Q: What does r²SCAN give for In1 Ir1 Mg2 (I-4m2)?
A: The Im ε_inter at ħω = 0.5 eV is 14, the Im ε_inter at ħω = 0.75 eV is 19, the Im ε_inter at ħω = 1 eV is 11, the Im ε_inter at ħω = 1.25 eV is 8.5, the Im ε_inter at ħω = 1.5 eV is 10 and the Im ε_inter at ħω = 2 eV is 17.

Task: estimate the HSE result for Ce1 Nb1 O4 (C2/c).
Answer: calculated band gap 2.9 eV
When it is measured, the optical gap is 3.25 eV (from a fit with excitons, not a Tauc plot, at room temperature, by diffuse reflectance, on a powder).